Simulation summary

At the DFT-r2SCAN level, Sr₂PdAl₂ (No. 71) shows a calculated band gap of 0.00 eV.
According to DFT-PBEsol, Pr₂CuGa₃ (No. 156) has an enthalpy of formation of -0.57 eV per atom.
At the DFT-PBEsol level, Na2Ti3O7 (P21/m) shows a bulk modulus K of 101 GPa.
According to the study of a defect in DD-RSH-CAM (with r2SCAN's lattice and size correction), the point defect Cu_Zn in wurtzite ZnO has a DD-RSH-CAM donor transition level below the conduction band minimum of 3.19 eV and a min(E_T − E_V, E_C − E_T) for the deepest defect level in DD-RSH-CAM of 0.73 eV.
In the lab, LuAg (Pm-3m) shows a band gap of 0 eV (B2 (CsCl type), a metal, no gap). At the DFT-r2SCAN level, LuAg (Pm-3m) shows a calculated band gap of 0.00 eV.
In the lab, KCuZrS3 (Cmcm) shows a band gap of 1.4 eV (powder, diffuse reflectance). According to DFT-HSE06, KCuZrS₃ (No. 63) has a calculated minimum direct energy gap of 1.54 eV, a calculated band-gap energy (incl. SOC) of 1.54 eV, a volumetric mass density of 3.69 g/cm^3 and an energy above the convex hull of competing phases of -64 meV atom⁻¹.
According to HSE06+D3, chalcopyrite ZnSiSb₂ has a calculated minimum direct energy gap of 1.40 eV, a calculated band-gap energy (incl. SOC) of 1.00 eV, a volumetric mass density of 5.32 g/cm^3 and an energy above the convex hull of competing phases of 59 meV atom⁻¹.
At the r2SCAN+D4 level, HSiAsO3 (Pnma) shows a cell volume per atom of 14.0 Å³ per atom.
Measurements on HoOF (R-3m) find a formation enthalpy of -1220 kJ/mol, or -4.21 eV/atom (powder, 298 K, oxide melt drop solution calorimetry). According to optB86b-vdW, rhombohedral HoOF has an enthalpy of formation of -4.09 eV per atom.
According to DFT-r2SCAN, a (102)-oriented Ni₅SiB surface (No. 125) (without spin polarization) has a workfunction of 4.72 eV.
According to DFT-r2SCAN, Th₂Zr₃Si₄ (No. 92) has a magnetic moment per atom of 0.00 μB per atom.
According to a hydrogen-like model (on r2SCAN+rVV10's band mass), Sb on Mg's site in NiAs-type MgTe (P63/mmc) (remark: a hydrogen-like estimate) has a donor ionization energy of 0.01 eV and a deepest defect level measured from the nearest band edge of 0.01 eV.